First-principles data

| compound | symmetry | measured | theory | result |
|---|---|---|---|---|
| Pd-In compound PdIn | #221 | a = 3.25 Å (B2) | B3LYP | cell length a 3.331 Å |
| YIG (Y$_{3}$Fe$_{5}$O$_{12}$) | - | a = 12.376 Å | r2SCANh | cell length a 12.345 Å |
| CrB | Cmcm | a = 2.978, b = 7.87, c = 2.935 Å (on the paper's own axes) | rVV10 | cell length a 2.935 Å; b-axis lattice constant 7.861 Å; unit cell dimension c 2.920 Å |
| Magnéli phase Ti$_{4}$O$_{7}$ | - | a = 5.593 Å (X-ray diffraction, on the paper's own axes) | rev-vdW-DF2 | cell length a 5.587 Å; b-axis lattice constant 6.898 Å; unit cell dimension c 7.127 Å; α 64.23 deg; beta 71.29 deg; lattice angle γ 75.29 deg |
| CoF2 | P42/mnm | a = 4.695, c = 3.18 Å (rutile) | BLYP | cell length a 4.782 Å; unit cell dimension c 3.242 Å |
| cubic perovskite KMnF$_{3}$ | - | a = 4.187 Å (240 K, diffraction) | rVV10 | cell length a 4.205 Å |
| 1T-ZrS$_{2}$ | - | a = 3.662, c = 5.813 Å (octahedral coordination) | PBEsol | cell length a 3.628 Å; unit cell dimension c 5.886 Å |
| RbSc(SeO$_{3}$)$_{2}$ | #186 | a = 5.593, c = 12.233 Å (298 K, diffraction) | rev-vdW-DF2 | cell length a 5.659 Å; unit cell dimension c 11.935 Å |
| Pt-Hg compound PtHg$_{2}$ | #123 | a = 4.687, c = 2.913 Å (diffraction) | revPBE+D3 | cell length a 4.712 Å; unit cell dimension c 2.961 Å |
| copper niobium oxide CuNb$_{3}$O$_{8}$ | #14 | a = 7.536 Å (powder X-ray diffraction, on the paper's own axes) | r2SCAN0 | cell length a 7.520 Å; b-axis lattice constant 5.025 Å; unit cell dimension c 15.355 Å; beta 107.21 deg |
| LiBa4Ga5Se12 | P-421c | a = 13.591, c = 6.515 Å (93 K, diffraction) | B3LYP | cell length a 14.010 Å; unit cell dimension c 6.651 Å |
| Rb$_{4}$Ge(P$_{2}$Se$_{6}$)$_{2}$ | #29 | a = 14.188, b = 7.357, c = 24.291 Å (293 K, diffraction, on the paper's own axes) | revPBE+D3 | cell length a 14.015 Å; b-axis lattice constant 7.170 Å; unit cell dimension c 24.081 Å |